{"formula": "tetragonal Mn₂La₂O₃Se₂", "sg": "I4/mmm, #139", "case": "transition: Néel", "xc": "r2SCAN fit to orders, Monte Carlo", "Néel temperature from energy mapping [K]": 157, "measured": "Néel temperature 168.1 K (by neutron diffraction, on a powder)"}